First-principles data

We ran DFT-PBEsol on BaGa2H2 in P-3m1 and found that its lattice constant a is 4.483 Å, its lattice constant c is 4.779 Å and its density is 5.566 g/cm³. Experiment gives it a = 4.529, c = 4.899 Å (diffraction).

When Ta3TiC4 in P4/mmm is calculated with DFT-PBEsol, the lattice constant a is 3.118 Å, the lattice constant c is 8.815 Å, the density is 12.37 g/cm³ and the mean distance to the nearest neighbour is 2.172 Å.

We ran DFT-PBEsol on cadmoselite (cadmium(II) selenide) and found that its lattice constant a is 4.308 Å, its lattice constant c is 7.031 Å, its density is 5.625 g/cm³, its mean distance to the nearest neighbour is 2.636 Å and its shortest distance from Cd to another atom is 2.636 Å. When it is measured, a = 4.3, c = 7.02 Å (hexagonal, single crystal) and the density is 5.74 g/cm³ (300 K).

When AlB2-type TiB2 in P6/mmm (-4.5% biaxial strain in the (0001) plane) is calculated with DFT-PBEsol, the lattice constant a is 2.882 Å, the lattice constant c is 3.255 Å, the density is 4.930 g/cm³, the mean distance to the nearest neighbour is 1.885 Å, the shortest distance from B to its first shell of neighbours is 1.664 Å and the longest distance from B to its first shell of neighbours is 1.664 Å. In the lab, unstrained TiB2 (P6/mmm) shows a = 3.028, c = 3.228 Å. In the lab, unstrained TiB2 (hexagonal, P6/mmm) shows a density of 4520 kg/m³.

We ran DFT-PBEsol on ordered Ta0.5Nb0.5N in P-3m1 and found that its lattice constant a is 2.951 Å, its lattice constant c is 11.07 Å, its density is 12.01 g/cm³ and its mean distance to the nearest neighbour is 2.190 Å.

We ran DFT-PBEsol on hexagonal tungsten monocarbide in P-6m2 (-2.4% [0001] uniaxial strain) and found that its lattice constant a is 2.912 Å, its lattice constant c is 2.760 Å, its density is 16.04 g/cm³, its mean distance to the nearest neighbour is 2.175 Å, its shortest distance from C to its first shell of neighbours is 2.175 Å and its longest distance from C to its first shell of neighbours is 2.175 Å. Experimentally, unstrained WC (P-6m2) has a density of 15.6 g/cm³ (298 K). Experimentally, unstrained WC (hexagonal, P-6m2) has a = 2.9, c = 2.83 Å.

When B2AsSb in P-4m2 ((001) biaxial strain, ε = +1.2%) is calculated with DFT-PBEsol, the lattice constant a is 3.574 Å, the lattice constant c is 4.982 Å, the density is 5.697 g/cm³, the mean distance to the nearest neighbour is 2.151 Å, the shortest distance from B to its first shell of neighbours is 2.122 Å and the longest distance from B to its first shell of neighbours is 2.237 Å.

We ran DFT-PBEsol on zinc(II) oxide (ZnO) (P = 6 GPa) and found that its lattice constant a is 3.197 Å, its lattice constant c is 5.159 Å, its density is 5.918 g/cm³, its mean distance to the nearest neighbour is 1.949 Å, its shortest distance from Zn to its first shell of neighbours is 1.949 Å and its longest distance from Zn to its first shell of neighbours is 1.955 Å. Measurements on ZnO (P63mc) at ambient pressure find a = 3.249, c = 5.206 Å. Measurements on ZnO (hexagonal (6mm), P63mc) at ambient pressure find a density of 5.68 g/cm³ (single crystal).

We ran DFT-PBEsol on tetragonal LaC2 in I4/mmm (-1% uniaxial strain along [110]) and found that its lattice constant a is 3.878 Å, its lattice constant c is 6.532 Å, its density is 5.509 g/cm³, its mean distance to the nearest neighbour is 1.736 Å, its shortest distance from La to its first shell of neighbours is 2.619 Å and its longest distance from La to its first shell of neighbours is 2.835 Å. Experimentally, unstrained LaC2 (C11 type, tetragonal, I4/mmm) has a density of 5.3 g/cm³. Experimentally, unstrained LaC2 (tetragonal CaC2-type, I4/mmm) has a = 3.932, c = 6.574 Å (powder XRD).

We ran DFT-PBEsol on LiBC in P63/mmc (at 12 GPa) and found that its lattice constant a is 2.702 Å, its lattice constant c is 6.581 Å, its density is 2.375 g/cm³, its mean distance to the nearest neighbour is 1.796 Å, its shortest distance from Li to its first shell of neighbours is 2.267 Å and its longest distance from Li to its first shell of neighbours is 2.267 Å. In experiments on LiBC (P63/mmc) at ambient pressure, a = 2.75, c = 7.054 Å (Rietveld refinement of powder diffraction).

When CsCl-type RuGa is calculated with DFT-PBEsol, the lattice constant a is 2.989 Å, the density is 10.62 g/cm³ and the mean distance to the nearest neighbour is 2.589 Å. Experiment gives it a = 3.01 Å (CsCl type).

When zinc-blende ZnS (P = 6 GPa) is calculated with DFT-PBEsol, the lattice constant a is 5.237 Å, the density is 4.506 g/cm³, the mean distance to the nearest neighbour is 2.268 Å, the shortest distance from Zn to its first shell of neighbours is 2.268 Å, the longest distance from Zn to its first shell of neighbours is 2.268 Å and the change in volume is -6.252 %. Experimentally, ZnS (cubic, F-43m) at ambient pressure has a = 5.41 Å (300 K). Experimentally, ZnS (α, cubic, F-43m) at ambient pressure has a density of 4.09 g/cm³ (293 K).

When ordered Mg0.5Zn0.5O in R-3m is calculated with DFT-PBEsol, the lattice constant a is 3.006 Å, the lattice constant c is 14.62 Å, the density is 5.300 g/cm³, the mean distance to the nearest neighbour is 2.111 Å, the shortest distance from O to its first shell of neighbours is 2.102 Å and the longest distance from O to its first shell of neighbours is 2.139 Å.

When rutile stannic oxide in P42/mnm ((001) biaxial strain, ε = +0.75%) is calculated with DFT-PBEsol, the lattice constant a is 4.811 Å, the lattice constant c is 3.204 Å, the density is 6.748 g/cm³, the mean distance to the nearest neighbour is 2.074 Å, the shortest distance from Sn to its first shell of neighbours is 2.074 Å and the longest distance from Sn to its first shell of neighbours is 2.085 Å. Experiment gives unstrained SnO2 (cassiterite, P42/mnm) a density of 7.02 g/cm³. Experiment gives unstrained SnO2 (tetragonal, P42/mnm) a = 4.737, c = 3.185 Å.

When ordered Ge0.5Si0.5C in P-6m2 is calculated with PBE+D3(BJ), the lattice constant a is 3.164 Å, the lattice constant c is 6.677 Å, the density is 3.579 g/cm³, the mean distance to the nearest neighbour is 1.827 Å, the shortest distance from Si to its first shell of neighbours is 1.827 Å and the longest distance from Si to its first shell of neighbours is 1.827 Å.

When Mo in Im-3m is calculated with DFT-PBEsol, the lattice constant a is 3.129 Å, the density is 10.40 g/cm³, the mean distance to the nearest neighbour is 2.710 Å, the shortest distance from Mo to its first shell of neighbours is 2.710 Å and the longest distance from Mo to its first shell of neighbours is 2.710 Å. In experiments on it, a = 3.147 Å (bcc, powder, 298 K, filings annealed 1000 C for 3 h) and the density is 10.19 g/cm³ (bcc).

We ran DFT-PBEsol on C15 HfZn2 in Fd-3m and found that its lattice constant a is 7.232 Å, its density is 10.86 g/cm³, its mean distance to the nearest neighbour is 2.704 Å, its shortest distance from Zn to its first shell of neighbours is 2.557 Å and its longest distance from Zn to its first shell of neighbours is 2.557 Å. Measurements on it find a = 7.32 Å (experimental value quoted from Drašner and Blažina).

We ran DFT-PBEsol on rock-salt sodium hydride (P = 3 GPa) and found that its lattice constant a is 4.631 Å, its density is 1.605 g/cm³, its mean distance to the nearest neighbour is 2.315 Å, its shortest distance from Na to its first shell of neighbours is 2.315 Å, its longest distance from Na to its first shell of neighbours is 2.315 Å and its change in volume is -9.748 %. Experimentally, NaH (Fm-3m) at ambient pressure has a density of 1.39 g/cm³ (298 K). Experimentally, NaH (rock salt, Fm-3m) at ambient pressure has a = 4.88 Å (X-ray diffraction).

When tetragonal PbTiO3 in P4mm (+2% biaxial strain in the (001) plane) is calculated with DFT-PBEsol, the lattice constant a is 3.939 Å, the mean distance to the nearest neighbour is 2.012 Å, the shortest distance from Pb to its first shell of neighbours is 2.522 Å and the longest distance from Pb to its first shell of neighbours is 2.816 Å. As measured, unstrained PbTiO3 (tetragonal perovskite, P4mm) has a = 3.902, c = 4.156 Å (single crystal, 298 K, neutron diffraction).

We ran DFT-PBEsol on wurtzite silver(I) iodide and found that its lattice constant a is 4.557 Å, its lattice constant c is 7.450 Å, its density is 5.819 g/cm³ and its mean distance to the nearest neighbour is 2.791 Å. In experiments on AgI (P63mc), a = 4.58, c = 7.49 Å (hexagonal, X-ray diffraction) and the density is 5.5 g/cm³ (iodargyrite).

We ran DFT-PBEsol on ordered In0.5Al0.5N in R3m ((0001) biaxial strain, ε = +1.6%) and found that its lattice constant a is 3.354 Å, its lattice constant c is 16.26 Å, its density is 5.341 g/cm³, its mean distance to the nearest neighbour is 1.962 Å, its shortest distance from N to its first shell of neighbours is 1.864 Å and its longest distance from N to its first shell of neighbours is 2.179 Å.

When AlB2-type yttrium diboride is calculated with DFT-PBEsol, the lattice constant a is 3.273 Å, the lattice constant c is 3.823 Å, the density is 5.173 g/cm³, the mean distance to the nearest neighbour is 2.156 Å, the shortest distance from B to its first shell of neighbours is 1.890 Å and the longest distance from B to its first shell of neighbours is 1.890 Å. In the lab, it shows a = 3.3 Å (AlB2 type) and a density of 5.05 g/cm³ (AlB2 type, calculated from the unit cell).

We ran DFT-PBEsol on cadmium(II) telluride (CdTe) (-1% [111] uniaxial strain) and found that its lattice constant a is 6.485 Å, its density is 5.847 g/cm³, its mean distance to the nearest neighbour is 2.804 Å, its shortest distance from Te to its first shell of neighbours is 2.804 Å, its longest distance from Te to its first shell of neighbours is 2.809 Å and its mean transverse strain is 0.298 %. Experimentally, unstrained CdTe (F-43m) has a density of 5.85 g/cm³ (300 K). Experimentally, unstrained CdTe (zinc blende, F-43m) has a = 6.482 Å.

We ran DFT-PBEsol on cesium hexaiodotellurate (Cs2TeI6) in Fm-3m and found that its lattice constant a is 11.61 Å, its density is 4.904 g/cm³, its mean distance to the nearest neighbour is 3.193 Å, its shortest distance from Te to its first shell of neighbours is 2.932 Å and its longest distance from Te to its first shell of neighbours is 2.932 Å. Experiment gives Cs2TeI6 (Fm-3m) a = 11.691 Å (single crystal, 293 K, single-crystal X-ray diffraction) and a density of 4.7 g/cm³ (cubic).

When Ti2VCN2 in I4/mmm is calculated with DFT-PBEsol, the lattice constant a is 2.945 Å, the lattice constant c is 12.64 Å, the density is 5.656 g/cm³ and the mean distance to the nearest neighbour is 2.070 Å.

When ordered Mg0.5Hg0.5S in P-4m2 ((001) biaxial strain, ε = +2%) is calculated with DFT-PBEsol, the lattice constant a is 4.195 Å, the lattice constant c is 5.470 Å, the density is 4.985 g/cm³, the mean distance to the nearest neighbour is 2.481 Å, the shortest distance from Hg to its first shell of neighbours is 2.554 Å and the longest distance from Hg to its first shell of neighbours is 2.554 Å.

When wurtzite InN in P63mc is calculated with DFT-PBEsol, the lattice constant a is 3.540 Å, the lattice constant c is 5.721 Å, the density is 6.889 g/cm³, the mean distance to the nearest neighbour is 2.159 Å, the shortest distance from In to its first shell of neighbours is 2.159 Å and the longest distance from In to its first shell of neighbours is 2.167 Å. Experiment gives it a = 3.54, c = 5.71 Å (wurtzite) and a density of 6.88 g/cm³.

When rock-salt calcium sulphide in Fm-3m is calculated with DFT-PBEsol, the lattice constant a is 5.641 Å, the density is 2.670 g/cm³, the mean distance to the nearest neighbour is 2.820 Å, the shortest distance from Ca to its first shell of neighbours is 2.820 Å and the longest distance from Ca to its first shell of neighbours is 2.820 Å. Measurements on it find a = 5.689 Å (powder, X-ray diffraction) and a density of 2.59 g/cm³ (oldhamite, calculated from X-ray cell).

We ran DFT-PBEsol on anatase titania (P = 2.5 GPa) and found that its lattice constant a is 3.766 Å, its lattice constant c is 9.469 Å, its density is 3.950 g/cm³, its mean distance to the nearest neighbour is 1.923 Å, its shortest distance from O to its first shell of neighbours is 1.923 Å and its longest distance from O to its first shell of neighbours is 1.977 Å. Measurements on TiO2 (anatase, I41/amd) at ambient pressure find a = 3.779, c = 9.498 Å (powder XRD) and a density of 3.87 g/cm³.

We ran DFT-PBEsol on aluminium arsenide (AlAs) (+0.75% [111] uniaxial strain) and found that its lattice constant a is 5.688 Å, its density is 3.679 g/cm³, its mean distance to the nearest neighbour is 2.461 Å, its shortest distance from Al to its first shell of neighbours is 2.461 Å, its longest distance from Al to its first shell of neighbours is 2.469 Å and its mean transverse strain is -0.157 %. Experimentally, unstrained AlAs (F-43m) has a density of 3.7 g/cm³. Experimentally, unstrained AlAs (zincblende, F-43m) has a = 5.66 Å (291 K).

When BaHgO2 in R-3m is calculated with DFT-PBEsol, the lattice constant a is 4.093 Å, the lattice constant c is 19.31 Å, the density is 6.576 g/cm³ and the mean distance to the nearest neighbour is 2.149 Å. Experimentally, BaHgO2 (R-3m) has a = 4.099, c = 19.355 Å (powder, diffraction).

We ran DFT-PBEsol on body-centered cubic barium metal (P = 4.5 GPa) and found that its lattice constant a is 4.371 Å, its density is 5.460 g/cm³, its mean distance to the nearest neighbour is 3.786 Å, its shortest distance from Ba to its first shell of neighbours is 3.786 Å, its longest distance from Ba to its first shell of neighbours is 3.786 Å and its change in volume is -28.05 %. Measurements on Ba (bcc, Im-3m) at ambient pressure find a = 5.014 Å (293 K) and a density of 3.59 g/cm³ (293 K, X-ray diffraction).